Simulation summary

| Compound | Space group | Case | Method | Result | measured |
|---|---|---|---|---|---|
| MgPb2SSe2 | P3m1 | - | r2SCAN | density 6.840 g/cm³; mean distance to the nearest neighbour 2.885 Å; lattice constant a 4.123 Å; lattice constant c 10.37 Å; mean distance from the Pb site to its 6 nearest neighbours 3.038 Å | - |
| CdHg2S3 | I-4m2 | - | PBEsol | density 6.675 g/cm³; mean distance to the nearest neighbour 2.538 Å; lattice constant a 4.156 Å; lattice constant c 17.57 Å; mean distance from the Hg site to its 4 nearest neighbours 2.549 Å | - |
| Sn2InN | R-3m | - | r2SCAN | density 7.301 g/cm³; mean distance to the nearest neighbour 2.625 Å; lattice constant a 3.279 Å; lattice constant c 26.84 Å; mean distance from the Sn site to its 3 nearest neighbours 2.407 Å | - |
| Co6Zn3SnPb2 | Immm | - | r2SCAN | density 10.86 g/cm³; mean distance to the nearest neighbour 2.586 Å; lattice constant a 4.266 Å; lattice constant b 6.055 Å; lattice constant c 12.82 Å; mean distance from Sn to its 8 nearest neighbours 2.581 Å | - |
| Mo2S3Te | P3m1 | - | r²SCAN+rVV10 | density 5.864 g/cm³; mean distance to the nearest neighbour 2.471 Å; lattice constant a 3.285 Å; lattice constant c 12.60 Å; mean distance from the Mo site to its first shell of neighbours 2.415 Å | - |
| BaSr3O4 | Pm-3m | - | r2SCAN | density 5.260 g/cm³; mean distance to the nearest neighbour 2.636 Å; lattice constant a 5.272 Å; mean distance from Ba to its 6 nearest neighbours 2.636 Å; mean distance from Sr to its 6 nearest neighbours 2.636 Å | - |
| ZrAuIn | F-43m | - | r2SCAN | density 9.895 g/cm³; mean distance to the nearest neighbour 2.801 Å; lattice constant a 6.468 Å; mean distance from the Zr site to its 4 nearest neighbours 2.801 Å | - |
| InCdAs2 | P2/m | - | r2SCAN | density 6.468 g/cm³; mean distance to the nearest neighbour 2.643 Å; lattice constant a 4.598 Å; lattice constant b 3.995 Å; lattice constant c 5.469 Å; β of the conventional cell 105.5 ° | - |
| BaSrAuGe | R3m | - | r2SCAN | density 5.343 g/cm³; mean distance to the nearest neighbour 2.979 Å; lattice constant a 4.570 Å; lattice constant c 25.49 Å; mean distance from the Au site to its 3 nearest neighbours 2.640 Å | - |
| ScInY2N4 | C2/m | - | r2SCAN | density 6.135 g/cm³; mean distance to the nearest neighbour 2.335 Å; lattice constant a 11.00 Å; lattice constant b 3.365 Å; lattice constant c 5.840 Å; β of the conventional cell 99.79 ° | - |
| Rh2MgIn | P4/mmm | - | r2SCAN | density 9.180 g/cm³; mean distance to the nearest neighbour 2.720 Å; lattice constant a 3.161 Å; lattice constant c 6.243 Å; mean distance from the Mg site to its 8 nearest neighbours 2.714 Å | - |
| NbV7Ru4 | Cm | - | PBEsol | density 8.822 g/cm³; mean distance to the nearest neighbour 2.556 Å; lattice constant a 8.429 Å; lattice constant b 8.434 Å; lattice constant c 4.986 Å; β of the conventional cell 114.9 ° | - |
| Rb2CdI3Cl | Immm | - | r2SCAN | density 4.019 g/cm³; mean distance to the nearest neighbour 3.085 Å; lattice constant a 5.314 Å; lattice constant b 5.890 Å; lattice constant c 18.47 Å; mean distance from the Cd site to its 2 nearest neighbours 2.657 Å | - |
| BaPb2SrO4 | Cmmm | - | HSE06 | density 7.976 g/cm³; mean distance to the nearest neighbour 2.598 Å; lattice constant a 7.486 Å; lattice constant b 10.49 Å; lattice constant c 3.731 Å; mean distance from Ba to its 6 nearest neighbours 2.694 Å | - |
| Cd2Pb2SeTe3 | R3m | - | r2SCAN | density 5.849 g/cm³; mean distance to the nearest neighbour 2.880 Å; lattice constant a 4.631 Å; lattice constant c 50.49 Å; mean distance from the Pb site to its 4 nearest neighbours 3.090 Å | - |
| CoV2S6 | C2/m | - | rVV10 | density 3.653 g/cm³; mean distance to the nearest neighbour 2.270 Å; lattice constant a 13.11 Å; lattice constant b 3.267 Å; lattice constant c 7.856 Å; β of the conventional cell 107.4 ° | - |
| LaPdP | F-43m | - | HSE06 | density 6.724 g/cm³; mean distance to the nearest neighbour 2.809 Å; lattice constant a 6.487 Å; mean distance from the P site to its 4 nearest neighbours 2.809 Å | - |
| Ga3Al3N5As | P3m1 | - | r2SCAN | density 4.824 g/cm³; mean distance to the nearest neighbour 1.954 Å; lattice constant a 3.258 Å; lattice constant c 16.29 Å; mean distance from the N site to its 4 nearest neighbours 1.958 Å | - |
| AuPd2Zn | P4/mmm | - | r2SCAN | density 12.94 g/cm³; mean distance to the nearest neighbour 2.735 Å; mean distance from the Pd site to its 12 nearest neighbours 2.792 Å | - |
| VMoIr6 | Fm-3m | - | r2SCAN | density 18.99 g/cm³; mean distance to the nearest neighbour 2.719 Å; lattice constant a 7.690 Å; mean distance from V to its 12 nearest neighbours 2.719 Å; mean distance from Mo to its 12 nearest neighbours 2.719 Å | - |
| InAlP2 | Pmmn | - | PBEsol | density 4.652 g/cm³; mean distance to the nearest neighbour 2.539 Å; lattice constant a 3.713 Å; lattice constant b 5.241 Å; lattice constant c 7.473 Å; mean distance from the P site to its 8 nearest neighbours 2.852 Å | - |
| ReNb2S2Se4 | P3m1 | - | r²SCAN+rVV10 | density 6.709 g/cm³; mean distance to the nearest neighbour 2.517 Å; lattice constant a 3.434 Å; lattice constant c 18.22 Å; mean distance from the Re site to its 6 nearest neighbours 2.464 Å | - |
| Cd2BN2Cl | C2/c | - | r2SCAN | density 4.756 g/cm³; mean distance to the nearest neighbour 1.840 Å; lattice constant a 9.442 Å; lattice constant b 7.006 Å; lattice constant c 6.845 Å; β of the conventional cell 112.7 ° | - |
| Zn2BC2 | I4/mmm | - | PBEsol | density 5.293 g/cm³; mean distance to the nearest neighbour 1.716 Å; lattice constant a 3.111 Å; lattice constant c 10.74 Å; mean distance from the Zn site to its 5 nearest neighbours 2.211 Å | - |
| rock-salt ZnO | Fm-3m | (110) in-plane biaxial strain of -0.75% | r2SCAN | density 6.957 g/cm³; mean distance to the nearest neighbour 2.123 Å; shortest distance from O to its first shell of neighbours 2.123 Å; longest distance from O to its first shell of neighbours 2.139 Å; strain normal to the (110) plane 0.705 % | unstrained ZnO (rock salt, Fm-3m): density 6.91 g/cm³ |
| AgPSe | Pnma | - | r2SCAN | density 5.290 g/cm³; mean distance to the nearest neighbour 2.295 Å; lattice constant a 12.42 Å; lattice constant b 3.662 Å; lattice constant c 6.015 Å; mean distance from the P site to its 4 nearest neighbours 2.324 Å | - |
| half-Heusler ScNiBi | F-43m | - | PBEsol | density 8.855 g/cm³; mean distance to the nearest neighbour 2.670 Å; lattice constant a 6.167 Å; mean distance from the Sc site to its 4 nearest neighbours 2.670 Å | a = 6.19 Å (half-Heusler (MgAgAs type), single crystal, X-ray diffraction) |
| W3B2 | P4/mbm | - | r2SCAN | density 16.59 g/cm³; mean distance to the nearest neighbour 2.225 Å; lattice constant a 6.031 Å; lattice constant c 3.155 Å; mean distance from the W site to its first shell of neighbours 2.504 Å | - |
| Mg3PbSe4 | Pmmm | - | r2SCAN | density 5.360 g/cm³; mean distance to the nearest neighbour 2.766 Å; lattice constant a 3.970 Å; lattice constant b 5.775 Å; lattice constant c 8.052 Å; mean distance from the Mg site to its 6 nearest neighbours 2.815 Å | - |
| PdAu | R-3m | - | r2SCAN | density 15.55 g/cm³; mean distance to the nearest neighbour 2.830 Å; lattice constant a 2.850 Å; mean distance from the Au site to its 12 nearest neighbours 2.840 Å | - |
| Pb2SnZnSe4 | Pm | - | r2SCAN | density 6.036 g/cm³; mean distance to the nearest neighbour 2.628 Å; lattice constant a 7.206 Å; lattice constant b 3.998 Å; lattice constant c 9.106 Å; β of the conventional cell 106.5 ° | - |
| PdNi | Pm-3m | - | r2SCAN | density 10.60 g/cm³; mean distance to the nearest neighbour 2.562 Å; lattice constant a 2.958 Å; mean distance from the Pd site to its 8 nearest neighbours 2.562 Å | - |